At the DFT-r2SCAN level, orthorhombic perovskite KNbO3 (+1.6% biaxial strain in the (010) plane) shows a volume per atom of 13.3 Å³/atom. Experiment gives unstrained KNbO3 (Amm2) a volume of 12.94 Å³/atom (diffraction).

According to PET-OMAD-S (machine-learned potential), In4 N1 P1 Sb2 [R3m] has a volume per atom of 26.9 Å³/atom.

According to MACE-MPA-0 (machine-learned potential), Ba2Cu3Se5 (barium copper selenide) [Cmmm] has a volume per atom of 27.9 Å³/atom.

At the r2SCAN+D3(BJ) level, ordered MoS1.5Se0.5 [Pm] shows a volume per atom of 18.5 Å³/atom.

According to DFT-r2SCAN, K2Na2PbO4 (potassium sodium lead oxide) [C2/m] has a volume per atom of 16.9 Å³/atom.

According to DFT-HSE06, Ag2 Ba1 Mg1 O8 V2 [P-3] (+2.25% uniaxial strain along [1-100]) has a volume per atom of 13.8 Å³/atom.

At the DFT-PBEsol level, FrPtClF5 [Cm] (remark: doubtful) shows a volume per atom of 21.1 Å³/atom.

According to SOGGA11, Au9InSb2 [P-3m1] has a volume per atom of 19.2 Å³/atom.

According to MEAM (force field), 4H-SiC [P6_3mc] (at 10 GPa) has a volume per atom of 9.9 Å³/atom. In experiments on SiC (R3m) at ambient pressure, the volume is 10.33 Å³/atom (diffraction).

At the PET-OMat-S (machine-learned potential) level, BaSrZn2Sn2 [P-3m1] shows a volume per atom of 30.4 Å³/atom.

At the optB88-vdW level, ScInY2N4 (scandium indium yttrium nitride) [C2/m] shows a volume per atom of 13.4 Å³/atom.

At the vdW-DF-cx level, Sr2OsGa intermetallic [R3m] shows a volume per atom of 31.3 Å³/atom.

At the DFT-r2SCAN level, NiAuIn intermetallic [Imma] shows a volume per atom of 18.3 Å³/atom.

At the DFT-PBEsol level, C1 N4 Nb4 Ti1 [P-6m2] shows a volume per atom of 10.6 Å³/atom.

According to MS-PBEl, Co1 Ge2 Ni1 Si2 [R-3m] has a volume per atom of 13.8 Å³/atom.

According to CAM-B3LYP, CaNbOsGa intermetallic [F-43m] has a volume per atom of 16.9 Å³/atom.